Relaxed structures from a DFT study of Mo on Al's site in AlSb (F-43m)

They can include metastable forms and reference structures, such as a clean host or a free molecule. Learned potentials proposed many of the starting structures, and made any amorphous part.

A periodic cell (Al26MoSb27, charge -1, net moment 2 μB), relaxed in HSE06:
54
Lattice="9.2372 0 -9.2372 0 9.2372 -9.2372 9.2372 9.2372 0" pbc="T T T"
Al 12.212 12.201 -18.404
Al 15.325 15.376 -18.307
Sb 10.541 10.547 -17.178
Sb 16.989 17.014 -17.066
Sb 13.804 13.746 -16.905
Al 12.236 9.371 -15.482
Al 9.312 12.201 -15.509
Al 9.223 6.226 -15.426
Al 12.345 15.372 -15.375
Al 15.43 18.467 -15.432
Al 15.42 12.306 -15.336
Sb 10.808 7.741 -13.871
Sb 7.715 10.804 -13.854
Sb 10.816 13.743 -13.919
Sb 13.883 10.721 -13.837
Sb 16.97 13.876 -13.835
Sb 13.87 16.951 -13.845
Al 9.421 15.37 -12.389
Al 9.244 3.063 -12.253
Al 6.176 6.166 -12.303
Al 12.346 6.213 -12.295
Al 9.254 9.25 -12.317
Al 12.382 12.304 -12.301
Al 6.189 12.366 -12.292
Al 12.284 18.468 -12.283
Al 15.523 9.398 -12.188
Sb 10.823 4.637 -10.752
Sb 7.719 7.714 -10.761
Sb 4.628 10.804 -10.764
Sb 10.791 10.8 -10.761
Sb 13.916 7.737 -10.705
Sb 13.878 13.876 -10.748
Sb 7.741 13.975 -10.743
Sb 10.646 17.019 -10.722
Sb 17.181 10.707 -10.535
Al 3.051 6.227 -9.257
Al 6.223 3.062 -9.238
Al 9.258 6.162 -9.221
Al 6.164 9.249 -9.225
Al 12.349 9.286 -9.182
Al 9.277 12.369 -9.203
Sb 7.725 4.637 -7.658
Sb 4.61 7.741 -7.672
Sb 10.807 7.706 -7.67
Sb 7.721 10.798 -7.686
Sb 13.884 10.834 -7.661
Sb 10.807 13.913 -7.672
Al 3.109 3.139 -6.132
Al 6.186 6.216 -6.131
Al 9.297 9.284 -6.125
Sb 4.652 4.676 -4.591
Sb 7.779 7.733 -4.553
Sb 10.818 10.834 -4.593
Mo 7.822 7.844 -1.418

A periodic cell (Al26MoSb27, charge -1), relaxed in HSE06:
54
Lattice="9.2372 0 -9.2372 0 9.2372 -9.2372 9.2372 9.2372 0" pbc="T T T"
Mo 9.249 9.241 -18.463
Al 12.312 12.315 -18.453
Al 15.411 15.403 -18.45
Sb 16.97 16.952 -16.954
Sb 10.777 10.773 -16.933
Sb 13.859 13.86 -16.935
Al 9.23 6.167 -15.394
Al 6.182 9.226 -15.404
Al 12.323 9.27 -15.388
Al 9.26 12.316 -15.399
Al 15.403 12.332 -15.384
Al 12.33 15.4 -15.383
Sb 10.787 7.707 -13.856
Sb 7.701 10.791 -13.857
Sb 10.778 13.861 -13.853
Sb 13.865 10.797 -13.846
Sb 16.953 13.863 -13.841
Sb 13.862 16.965 -13.848
Al 9.23 3.075 -12.296
Al 6.158 6.163 -12.315
Al 12.323 6.176 -12.304
Al 3.07 9.227 -12.29
Al 9.241 9.244 -12.321
Al 15.407 9.271 -12.303
Al 6.167 12.32 -12.307
Al 12.326 12.331 -12.309
Al 9.263 15.402 -12.301
Sb 10.787 4.63 -10.773
Sb 7.701 7.706 -10.773
Sb 13.874 7.708 -10.769
Sb 4.619 10.79 -10.772
Sb 10.783 10.784 -10.772
Sb 16.958 10.765 -10.753
Sb 7.704 13.866 -10.771
Sb 13.869 13.862 -10.758
Sb 10.757 16.951 -10.742
Al 6.177 3.074 -9.243
Al 3.078 6.167 -9.242
Al 9.241 6.159 -9.231
Al 6.154 9.243 -9.231
Al 12.332 9.244 -9.229
Al 9.246 12.328 -9.228
Sb 7.699 4.628 -7.686
Sb 4.617 7.707 -7.686
Sb 10.784 7.705 -7.69
Sb 7.702 10.784 -7.689
Sb 13.87 10.787 -7.687
Sb 10.788 13.866 -7.684
Al 3.085 3.079 -6.15
Al 6.17 6.176 -6.151
Al 9.245 9.244 -6.141
Sb 4.625 4.631 -4.612
Sb 7.705 7.708 -4.598
Sb 10.786 10.787 -4.602

A periodic cell (Al26MoSb27, charge -1, net moment 4 μB), relaxed in HSE06:
54
Lattice="9.2372 0 -9.2372 0 9.2372 -9.2372 9.2372 9.2372 0" pbc="T T T"
Al 15.403 15.389 -18.458
Al 12.312 12.331 -18.437
Sb 10.822 10.831 -16.882
Sb 13.859 13.865 -16.932
Sb 16.953 16.864 -16.926
Al 9.242 6.149 -15.379
Al 6.199 9.229 -15.418
Al 12.313 9.28 -15.395
Al 9.273 12.334 -15.396
Al 15.391 12.327 -15.375
Al 12.33 15.397 -15.383
Sb 10.786 7.71 -13.861
Sb 7.712 10.791 -13.864
Sb 10.782 13.865 -13.853
Sb 13.863 10.771 -13.848
Sb 16.945 13.867 -13.843
Sb 13.862 16.969 -13.848
Al 9.22 3.1 -12.301
Al 6.159 6.162 -12.314
Al 12.324 6.182 -12.302
Al 3.054 9.23 -12.276
Al 9.246 9.245 -12.318
Al 15.414 9.28 -12.3
Al 6.161 12.309 -12.311
Al 12.336 12.327 -12.32
Al 9.252 15.386 -12.313
Sb 10.787 4.63 -10.771
Sb 7.701 7.708 -10.772
Sb 13.883 7.713 -10.767
Sb 4.608 10.79 -10.76
Sb 10.788 10.79 -10.774
Sb 16.903 10.836 -10.816
Sb 7.698 13.856 -10.777
Sb 13.866 13.867 -10.764
Sb 10.778 16.864 -10.764
Al 6.176 3.096 -9.256
Mo 9.24 0.013 -9.233
Al 3.089 6.151 -9.231
Al 9.244 6.163 -9.229
Al 6.156 9.245 -9.227
Al 12.333 9.245 -9.231
Al 9.245 12.327 -9.228
Sb 7.702 4.629 -7.686
Sb 4.61 7.712 -7.687
Sb 10.787 7.707 -7.687
Sb 7.7 10.79 -7.685
Sb 13.883 10.788 -7.698
Sb 10.794 13.854 -7.678
Al 6.17 6.182 -6.152
Al 3.093 3.068 -6.145
Al 9.243 9.245 -6.141
Sb 4.626 4.633 -4.611
Sb 7.707 7.712 -4.593
Sb 10.776 10.789 -4.593

A periodic cell (Al26MoSb27, charge -3, net moment 2 μB), relaxed in HSE06:
54
Lattice="9.2372 0 -9.2372 0 9.2372 -9.2372 9.2372 9.2372 0" pbc="T T T"
Al 12.241 12.247 -18.382
Sb 10.573 10.592 -17.146
Sb 17.062 17.073 -17.082
Sb 13.852 13.845 -16.949
Al 12.252 9.356 -15.467
Al 9.335 12.247 -15.478
Al 18.424 15.446 -15.471
Al 15.449 18.438 -15.47
Al 15.395 12.331 -15.364
Al 12.338 15.385 -15.374
Sb 10.807 7.698 -13.885
Sb 7.715 10.784 -13.891
Sb 10.759 13.848 -13.859
Sb 13.862 16.978 -13.851
Sb 13.89 10.748 -13.826
Sb 16.967 13.878 -13.843
Al 6.162 6.172 -12.318
Al 12.38 6.214 -12.279
Al 9.263 9.241 -12.342
Al 6.202 12.292 -12.279
Al 12.35 12.332 -12.325
Al 12.246 18.444 -12.266
Al 9.192 3.068 -12.223
Al 15.548 9.429 -12.171
Al 9.314 15.403 -12.228
Sb 10.821 4.645 -10.763
Sb 7.714 7.721 -10.767
Sb 4.592 10.786 -10.764
Sb 10.821 10.766 -10.773
Sb 13.869 13.882 -10.752
Sb 13.941 7.753 -10.727
Sb 7.741 13.829 -10.737
Sb 10.635 17.084 -10.649
Sb 17.235 10.695 -10.48
Al 6.251 3.067 -9.291
Al 12.242 15.449 -9.291
Al 9.262 6.167 -9.219
Al 6.141 9.243 -9.217
Al 12.386 9.26 -9.205
Al 9.261 12.28 -9.222
Al 6.245 15.392 -9.165
Sb 7.717 4.642 -7.665
Sb 4.596 7.699 -7.675
Sb 10.806 7.73 -7.674
Sb 7.71 10.768 -7.659
Sb 13.9 10.84 -7.684
Sb 10.784 13.866 -7.694
Al 3.108 3.121 -6.136
Al 6.202 6.211 -6.106
Al 9.276 9.261 -6.094
Sb 4.668 4.642 -4.577
Sb 10.795 10.843 -4.58
Sb 7.748 7.755 -4.544
Mo 7.776 7.831 -1.465

A periodic cell (Al26MoSb27, charge -3), relaxed in HSE06:
54
Lattice="9.2372 0 -9.2372 0 9.2372 -9.2372 9.2372 9.2372 0" pbc="T T T"
Al 12.246 12.24 -18.39
Al 15.462 15.467 -18.338
Sb 10.576 10.585 -17.144
Sb 17.089 17.119 -17.074
Sb 13.857 13.836 -16.95
Al 12.262 9.36 -15.458
Al 9.329 12.242 -15.473
Al 18.418 15.464 -15.458
Al 15.444 18.431 -15.464
Al 15.395 12.324 -15.359
Al 12.338 15.376 -15.376
Sb 10.795 7.719 -13.874
Sb 7.704 10.79 -13.874
Sb 10.765 13.838 -13.856
Sb 13.863 16.957 -13.851
Sb 13.908 10.731 -13.808
Sb 16.97 13.861 -13.836
Al 6.164 6.158 -12.317
Al 12.349 6.21 -12.28
Al 9.256 9.254 -12.325
Al 6.193 12.34 -12.288
Al 12.357 12.324 -12.322
Al 9.379 15.473 -12.251
Al 12.251 18.431 -12.269
Al 15.554 9.381 -12.167
Al 18.428 12.246 -12.227
Sb 10.803 4.62 -10.767
Sb 7.715 7.709 -10.765
Sb 4.609 10.79 -10.776
Sb 10.803 10.79 -10.753
Sb 7.719 13.924 -10.76
Sb 13.934 7.727 -10.746
Sb 13.879 13.862 -10.748
Sb 10.639 17.128 -10.616
Sb 17.237 10.621 -10.475
Al 15.486 12.247 -9.288
Al 12.257 15.465 -9.298
Al 9.265 6.159 -9.216
Al 6.158 9.255 -9.223
Al 12.389 9.251 -9.212
Al 9.253 12.364 -9.227
Sb 7.712 4.619 -7.678
Sb 4.607 7.718 -7.687
Sb 10.808 7.725 -7.673
Sb 7.728 10.791 -7.675
Sb 13.884 10.829 -7.67
Sb 10.794 13.896 -7.684
Al 3.109 3.135 -6.133
Al 6.2 6.21 -6.133
Al 9.271 9.253 -6.092
Sb 4.66 4.665 -4.583
Sb 7.737 7.728 -4.55
Sb 10.811 10.831 -4.593
Mo 7.714 7.721 -1.531

A periodic cell (Al26MoSb27, charge +1, net moment 2 μB), relaxed in DD-RSH-CAM:
54
Lattice="9.2372 0 -9.2372 0 9.2372 -9.2372 9.2372 9.2372 0" pbc="T T T"
Sb 10.738 10.762 -16.98
Sb 13.841 13.841 -16.936
Sb 16.879 16.897 -16.877
Al 12.313 9.244 -15.398
Sb 13.854 10.788 -13.857
Sb 10.776 13.841 -13.871
Sb 13.855 16.926 -13.856
Sb 10.783 7.715 -13.849
Sb 7.705 10.786 -13.839
Sb 16.934 13.845 -13.842
Al 6.168 6.16 -12.304
Al 9.24 9.239 -12.307
Al 15.394 9.244 -12.316
Al 12.313 12.315 -12.315
Sb 10.78 4.645 -10.777
Sb 7.7 7.704 -10.775
Sb 13.849 7.715 -10.779
Sb 4.641 10.786 -10.77
Sb 10.778 10.784 -10.777
Sb 13.868 13.842 -10.776
Sb 7.704 13.856 -10.771
Sb 10.838 16.897 -10.827
Sb 16.962 10.781 -10.744
Al 6.16 3.088 -9.194
Al 3.115 6.139 -9.197
Al 9.236 6.168 -9.235
Al 6.168 9.237 -9.233
Al 12.307 9.239 -9.237
Al 9.239 12.31 -9.235
Mo 9.224 18.351 -9.249
Sb 7.698 4.642 -7.69
Sb 4.627 7.714 -7.688
Sb 10.776 7.702 -7.698
Sb 7.697 10.784 -7.696
Sb 13.837 10.786 -7.699
Sb 10.773 13.855 -7.699
Al 3.077 3.091 -6.154
Al 9.209 3.079 -6.167
Al 12.307 6.157 -6.168
Al 9.235 9.238 -6.167
Al 6.16 12.315 -6.159
Al 6.131 0.058 -6.128
Al 0.033 6.14 -6.123
Al 6.156 6.169 -6.146
Sb 4.62 4.626 -4.618
Sb 7.697 7.714 -4.619
Sb 10.77 10.783 -4.632
Al 3.11 0.057 -3.103
Al 0.036 3.088 -3.074
Al 6.161 3.093 -3.079
Al 9.212 6.137 -3.109
Al 3.087 6.168 -3.085
Al 3.073 3.081 -0.036
Al 6.125 6.138 -0.032

A periodic cell (Al26MoSb27, charge -1, net moment 2 μB), relaxed in DD-RSH-CAM:
54
Lattice="9.2372 0 -9.2372 0 9.2372 -9.2372 9.2372 9.2372 0" pbc="T T T"
Al 12.212 12.207 -18.403
Al 15.337 15.391 -18.306
Sb 10.548 10.542 -17.174
Sb 17.009 17.023 -17.054
Sb 13.808 13.754 -16.908
Al 12.247 9.372 -15.473
Al 9.312 12.204 -15.512
Al 9.225 6.222 -15.418
Al 12.345 15.379 -15.382
Al 15.423 12.311 -15.342
Sb 10.805 7.748 -13.867
Sb 7.707 10.811 -13.862
Sb 10.822 13.745 -13.927
Sb 13.897 10.727 -13.829
Sb 16.972 13.874 -13.83
Sb 13.865 16.954 -13.848
Al 9.432 15.373 -12.386
Al 6.173 6.169 -12.306
Al 12.34 6.215 -12.294
Al 9.244 9.258 -12.32
Al 12.381 12.305 -12.302
Al 9.233 3.048 -12.249
Al 15.539 9.418 -12.167
Sb 10.815 4.633 -10.755
Sb 7.715 7.718 -10.764
Sb 4.621 10.809 -10.77
Sb 10.79 10.799 -10.763
Sb 7.74 13.981 -10.752
Sb 13.923 7.74 -10.716
Sb 13.883 13.872 -10.748
Sb 10.654 17.018 -10.708
Sb 17.233 10.691 -10.482
Al 3.057 6.22 -9.255
Al 6.224 3.045 -9.248
Al 9.249 6.158 -9.226
Al 6.161 9.257 -9.232
Al 12.344 9.276 -9.19
Al 9.27 12.369 -9.211
Sb 7.718 4.632 -7.664
Sb 4.613 7.745 -7.674
Sb 10.798 7.704 -7.677
Sb 7.722 10.796 -7.688
Sb 13.873 10.828 -7.669
Sb 10.801 13.91 -7.676
Al 15.425 9.232 -6.198
Al 3.102 3.135 -6.135
Al 6.185 6.215 -6.133
Al 9.287 9.271 -6.125
Sb 4.643 4.679 -4.596
Sb 10.808 10.827 -4.599
Sb 7.77 7.728 -4.54
Al 6.181 3.136 -3.06
Al 12.279 9.231 -3.047
Mo 7.825 7.826 -1.412

A periodic cell (Al26MoSb27, charge -2, net moment 1 μB), relaxed in DD-RSH-CAM:
54
Lattice="9.2372 0 -9.2372 0 9.2372 -9.2372 9.2372 9.2372 0" pbc="T T T"
Al 12.232 12.234 -18.39
Al 15.423 15.421 -18.362
Sb 10.562 10.574 -17.159
Sb 17.04 17.065 -17.054
Sb 13.84 13.814 -16.941
Al 12.25 9.368 -15.47
Al 9.33 12.234 -15.486
Al 15.399 12.32 -15.358
Al 12.339 15.376 -15.376
Al 18.434 15.454 -15.437
Al 15.437 18.458 -15.441
Sb 10.8 7.731 -13.879
Sb 7.709 10.808 -13.868
Sb 10.775 13.814 -13.874
Sb 13.899 10.729 -13.822
Sb 16.971 13.857 -13.834
Sb 13.868 16.958 -13.847
Al 6.169 6.157 -12.31
Al 12.347 6.22 -12.288
Al 9.248 9.252 -12.327
Al 12.36 12.318 -12.322
Al 6.189 12.356 -12.293
Al 9.361 15.427 -12.286
Al 12.276 18.458 -12.275
Al 9.213 3.026 -12.236
Al 15.546 9.394 -12.173
Sb 10.815 4.627 -10.77
Sb 7.715 7.709 -10.765
Sb 4.615 10.809 -10.769
Sb 10.796 10.789 -10.764
Sb 13.913 7.751 -10.724
Sb 7.744 13.9 -10.737
Sb 13.88 13.856 -10.747
Sb 10.663 17.074 -10.665
Sb 17.242 10.654 -10.472
Al 15.476 12.263 -9.267
Al 12.28 15.454 -9.282
Al 9.254 6.147 -9.225
Al 6.155 9.252 -9.23
Al 12.353 9.267 -9.199
Al 9.277 12.345 -9.205
Sb 7.71 4.624 -7.665
Sb 4.605 7.728 -7.68
Sb 10.799 7.704 -7.68
Sb 7.718 10.789 -7.683
Sb 13.879 10.826 -7.672
Sb 10.802 13.905 -7.678
Al 3.105 3.131 -6.135
Al 6.194 6.217 -6.131
Al 9.283 9.267 -6.124
Sb 4.65 4.672 -4.591
Sb 7.758 7.749 -4.566
Sb 10.809 10.826 -4.596
Mo 7.792 7.796 -1.448

A periodic cell (Al26MoSb27, charge +3), relaxed in DD-RSH-CAM:
54
Lattice="9.2372 0 -9.2372 0 9.2372 -9.2372 9.2372 9.2372 0" pbc="T T T"
Sb 10.664 10.695 -17.063
Sb 13.853 13.856 -16.907
Sb 16.916 16.939 -16.903
Sb 13.855 10.839 -13.855
Sb 10.806 13.858 -13.856
Sb 13.857 16.909 -13.854
Sb 10.775 7.711 -13.835
Sb 7.714 10.764 -13.829
Sb 16.913 13.857 -13.849
Al 6.176 6.175 -12.296
Al 9.243 9.231 -12.288
Al 12.296 12.311 -12.288
Sb 10.768 4.659 -10.772
Sb 7.699 7.707 -10.771
Sb 13.838 7.709 -10.778
Sb 4.647 10.764 -10.763
Sb 10.774 10.772 -10.773
Sb 7.71 13.826 -10.767
Sb 13.863 13.855 -10.796
Sb 10.821 16.941 -10.782
Sb 17.01 10.751 -10.689
Mo 9.211 18.363 -9.262
Al 6.114 3.13 -9.154
Al 3.125 6.116 -9.155
Al 9.235 6.19 -9.238
Al 6.184 9.233 -9.228
Al 12.29 9.227 -9.246
Al 9.237 12.283 -9.237
Sb 7.705 4.658 -7.702
Sb 4.642 7.712 -7.695
Sb 10.773 7.703 -7.702
Sb 7.701 10.772 -7.698
Sb 13.824 10.76 -7.712
Sb 10.766 13.821 -7.705
Al 12.3 6.178 -6.174
Al 9.23 9.228 -6.183
Al 6.184 12.312 -6.178
Al 6.108 0.08 -6.109
Al 3.086 3.087 -6.148
Al 9.169 3.139 -6.113
Al 0.072 6.12 -6.116
Al 6.144 6.16 -6.133
Al 3.118 9.201 -6.117
Sb 4.615 4.615 -4.622
Sb 7.7 7.71 -4.633
Sb 10.76 10.762 -4.647
Al 3.127 0.08 -3.129
Al 0.073 3.128 -3.12
Al 6.151 3.103 -3.089
Al 9.177 6.133 -3.109
Al 3.099 6.16 -3.097
Al 6.124 9.204 -3.113
Al 3.124 3.141 -0.076
Al 6.123 6.127 -0.068

A periodic cell (Al26MoSb27, charge +3, net moment 2 μB), relaxed in DD-RSH-CAM:
54
Lattice="9.2372 0 -9.2372 0 9.2372 -9.2372 9.2372 9.2372 0" pbc="T T T"
Sb 10.742 10.789 -16.969
Sb 13.848 13.827 -16.939
Sb 16.888 16.892 -16.88
Al 12.301 9.274 -15.41
Al 15.4 12.329 -15.398
Sb 10.78 7.702 -13.854
Sb 13.85 10.77 -13.861
Sb 10.777 13.828 -13.862
Sb 13.857 16.918 -13.853
Sb 7.695 10.777 -13.845
Sb 16.937 13.834 -13.849
Al 6.16 6.159 -12.313
Al 12.32 6.186 -12.32
Al 9.228 9.264 -12.313
Al 15.396 9.271 -12.314
Al 12.313 12.329 -12.31
Sb 10.78 4.631 -10.78
Sb 7.691 7.68 -10.779
Sb 13.856 7.696 -10.779
Sb 4.634 10.78 -10.783
Sb 10.777 10.754 -10.774
Sb 16.946 10.808 -10.763
Sb 7.705 13.834 -10.774
Sb 13.862 13.833 -10.77
Sb 10.836 16.893 -10.818
Mo 9.22 18.382 -9.253
Al 6.156 3.096 -9.196
Al 3.11 6.14 -9.198
Al 9.235 6.186 -9.237
Al 6.158 9.267 -9.244
Al 12.316 9.261 -9.227
Al 9.239 12.325 -9.235
Sb 7.698 4.63 -7.69
Sb 4.625 7.7 -7.689
Sb 10.782 7.675 -7.694
Sb 7.7 10.755 -7.696
Sb 13.843 10.774 -7.689
Sb 10.774 13.835 -7.696
Al 3.079 3.093 -6.155
Al 9.212 3.094 -6.159
Al 12.316 6.162 -6.157
Al 9.247 9.261 -6.158
Al 6.132 0.038 -6.13
Al 0.032 6.14 -6.13
Al 6.158 6.186 -6.149
Sb 4.617 4.613 -4.62
Sb 7.7 7.697 -4.614
Sb 10.783 10.772 -4.626
Al 3.11 0.039 -3.103
Al 0.035 3.095 -3.083
Al 6.159 3.106 -3.082
Al 9.219 6.146 -3.099
Al 3.073 3.094 -0.03
Al 6.135 6.143 -0.025

A periodic cell (Al26MoSb27, charge -1, net moment 4 μB), relaxed in DD-RSH-CAM with forces of up to 0.17 eV/Å left:
54
Lattice="9.2372 0 -9.2372 0 9.2372 -9.2372 9.2372 9.2372 0" pbc="T T T"
Al 12.202 12.208 -18.401
Sb 10.519 10.548 -17.2
Sb 17 16.967 -16.996
Sb 13.786 13.787 -16.931
Al 12.208 9.358 -15.509
Al 9.315 12.206 -15.517
Al 15.407 12.343 -15.374
Al 12.332 15.395 -15.381
Al 15.432 18.468 -15.432
Sb 10.832 7.722 -13.867
Sb 7.734 10.775 -13.876
Sb 13.816 10.793 -13.902
Sb 10.781 13.785 -13.931
Sb 13.857 16.967 -13.851
Sb 16.948 13.901 -13.848
Al 9.237 3.145 -12.269
Al 6.166 6.193 -12.307
Al 12.398 6.218 -12.289
Al 9.268 9.233 -12.325
Al 15.474 9.544 -12.255
Al 6.175 12.272 -12.307
Al 12.342 12.342 -12.312
Al 9.359 15.297 -12.301
Sb 10.844 4.672 -10.75
Sb 7.719 7.723 -10.761
Sb 10.828 10.76 -10.771
Sb 7.729 13.803 -10.75
Sb 13.859 13.902 -10.764
Sb 14.014 7.748 -10.735
Sb 4.602 10.777 -10.748
Sb 10.705 16.97 -10.722
Sb 17.154 10.838 -10.565
Al 6.209 3.142 -9.244
Al 3.056 6.192 -9.227
Al 9.264 6.181 -9.22
Al 6.153 9.235 -9.216
Al 12.397 9.259 -9.2
Al 9.281 12.269 -9.201
Al 6.188 15.294 -9.111
Sb 4.608 7.724 -7.654
Sb 10.807 7.73 -7.676
Sb 7.707 10.762 -7.656
Sb 13.906 10.837 -7.682
Sb 10.794 13.856 -7.68
Sb 7.733 4.669 -7.644
Al 0.013 6.188 -6.173
Al 3.113 3.109 -6.13
Al 6.191 6.217 -6.096
Al 9.278 9.259 -6.092
Sb 4.665 4.639 -4.583
Sb 10.791 10.839 -4.579
Sb 7.741 7.746 -4.48
Al 12.274 9.237 -3.046
Mo 7.901 7.964 -1.33

A periodic cell (Al26MoSb27, charge -1), relaxed in DD-RSH-CAM:
54
Lattice="9.2372 0 -9.2372 0 9.2372 -9.2372 9.2372 9.2372 0" pbc="T T T"
Al 12.31 12.315 -18.45
Al 15.411 15.404 -18.449
Sb 10.775 10.771 -16.935
Sb 13.86 13.86 -16.935
Sb 16.964 16.953 -16.948
Al 9.23 6.168 -15.394
Al 6.18 9.228 -15.402
Al 12.322 9.274 -15.388
Al 9.263 12.316 -15.4
Al 15.403 12.331 -15.384
Al 12.329 15.399 -15.384
Sb 10.788 7.708 -13.858
Sb 7.703 10.792 -13.857
Sb 10.778 13.861 -13.852
Sb 13.865 10.797 -13.846
Sb 16.953 13.863 -13.842
Sb 13.862 16.963 -13.848
Al 9.228 3.075 -12.294
Al 6.159 6.162 -12.314
Al 12.322 6.176 -12.304
Al 3.072 9.229 -12.293
Al 9.241 9.243 -12.321
Al 15.408 9.274 -12.303
Al 6.167 12.32 -12.307
Al 12.326 12.331 -12.309
Al 9.264 15.403 -12.301
Sb 10.787 4.628 -10.773
Sb 7.702 7.706 -10.773
Sb 13.876 7.708 -10.77
Sb 4.619 10.791 -10.77
Sb 10.783 10.783 -10.772
Sb 16.96 10.764 -10.752
Sb 7.703 13.866 -10.771
Sb 13.868 13.862 -10.758
Sb 10.763 16.952 -10.747
Al 6.178 3.074 -9.245
Al 3.079 6.167 -9.242
Al 9.241 6.158 -9.231
Mo 0.011 9.232 -9.226
Al 6.154 9.243 -9.231
Al 12.332 9.243 -9.229
Al 9.246 12.327 -9.228
Sb 7.7 4.627 -7.686
Sb 4.616 7.708 -7.685
Sb 10.784 7.705 -7.69
Sb 7.703 10.784 -7.689
Sb 13.871 10.788 -7.688
Sb 10.788 13.866 -7.684
Al 3.085 3.079 -6.15
Al 6.17 6.176 -6.151
Al 9.245 9.243 -6.14
Sb 4.625 4.632 -4.611
Sb 7.704 7.708 -4.597
Sb 10.785 10.788 -4.601

A periodic cell (Al26MoSb27, charge -1, net moment 4 μB), relaxed in DD-RSH-CAM:
54
Lattice="9.2372 0 -9.2372 0 9.2372 -9.2372 9.2372 9.2372 0" pbc="T T T"
Al 15.402 15.388 -18.459
Al 12.312 12.331 -18.436
Sb 10.825 10.834 -16.879
Sb 13.859 13.865 -16.932
Sb 16.95 16.859 -16.923
Al 6.199 9.229 -15.418
Al 12.314 9.281 -15.394
Al 9.274 12.334 -15.395
Al 15.391 12.327 -15.376
Al 12.329 15.397 -15.383
Sb 10.786 7.711 -13.861
Sb 7.713 10.791 -13.865
Sb 10.781 13.865 -13.852
Sb 13.863 10.77 -13.848
Sb 16.945 13.867 -13.844
Sb 13.862 16.968 -13.849
Al 9.219 3.1 -12.302
Al 6.159 6.162 -12.313
Al 12.323 6.182 -12.302
Al 3.054 9.23 -12.276
Al 9.245 9.245 -12.318
Al 15.413 9.281 -12.301
Al 6.16 12.308 -12.312
Al 12.335 12.326 -12.32
Al 9.252 15.385 -12.314
Sb 10.788 4.629 -10.771
Sb 7.702 7.708 -10.772
Sb 13.883 7.713 -10.767
Sb 4.607 10.79 -10.76
Sb 10.788 10.79 -10.773
Sb 16.9 10.84 -10.82
Sb 7.697 13.856 -10.777
Sb 13.866 13.867 -10.763
Sb 10.782 16.86 -10.767
Al 6.176 3.097 -9.257
Mo 9.24 0.012 -9.234
Al 3.091 6.15 -9.231
Al 9.243 6.162 -9.23
Al 6.155 9.245 -9.227
Al 12.333 9.245 -9.231
Al 9.245 12.327 -9.228
Sb 7.702 4.629 -7.686
Sb 4.61 7.712 -7.687
Sb 10.787 7.707 -7.687
Sb 7.7 10.79 -7.685
Sb 13.883 10.788 -7.699
Sb 10.795 13.854 -7.678
Al 6.17 6.182 -6.152
Al 3.094 3.067 -6.144
Al 0.005 6.147 -6.14
Al 9.243 9.245 -6.141
Sb 4.626 4.634 -4.611
Sb 7.707 7.712 -4.593
Sb 10.775 10.79 -4.592

A periodic cell (Al26MoSb27, charge -3, net moment 2 μB), relaxed in DD-RSH-CAM:
54
Lattice="9.2372 0 -9.2372 0 9.2372 -9.2372 9.2372 9.2372 0" pbc="T T T"
Al 12.235 12.24 -18.38
Sb 10.556 10.576 -17.163
Sb 17.07 17.083 -17.085
Sb 13.849 13.842 -16.951
Al 12.246 9.362 -15.473
Al 9.337 12.241 -15.484
Al 18.421 15.449 -15.471
Al 15.45 18.438 -15.47
Al 15.394 12.331 -15.362
Al 12.338 15.386 -15.373
Sb 10.809 7.699 -13.889
Sb 7.715 10.785 -13.891
Sb 10.757 13.845 -13.862
Sb 13.89 10.743 -13.826
Sb 16.969 13.878 -13.842
Sb 13.863 16.98 -13.85
Al 6.162 6.171 -12.318
Al 12.38 6.216 -12.278
Al 9.263 9.239 -12.344
Al 6.201 12.294 -12.281
Al 12.352 12.332 -12.325
Al 12.246 18.444 -12.265
Al 9.189 3.066 -12.219
Al 15.553 9.433 -12.167
Al 9.32 15.406 -12.229
Sb 10.822 4.643 -10.763
Sb 7.714 7.72 -10.767
Sb 4.592 10.787 -10.764
Sb 10.82 10.766 -10.773
Sb 13.943 7.755 -10.726
Sb 7.742 13.83 -10.736
Sb 13.87 13.881 -10.75
Sb 10.632 17.094 -10.641
Sb 17.247 10.688 -10.468
Al 6.255 3.064 -9.294
Al 12.241 15.452 -9.294
Al 9.262 6.166 -9.219
Al 6.139 9.241 -9.216
Al 12.385 9.261 -9.205
Al 9.264 12.282 -9.219
Al 6.245 15.395 -9.158
Sb 7.716 4.64 -7.665
Sb 4.592 7.699 -7.673
Sb 10.806 7.729 -7.675
Sb 7.709 10.769 -7.66
Sb 13.902 10.841 -7.685
Sb 10.785 13.87 -7.692
Al 3.107 3.12 -6.136
Al 6.203 6.213 -6.107
Al 9.276 9.261 -6.096
Sb 4.667 4.644 -4.578
Sb 10.793 10.844 -4.578
Sb 7.748 7.757 -4.543
Mo 7.778 7.828 -1.463
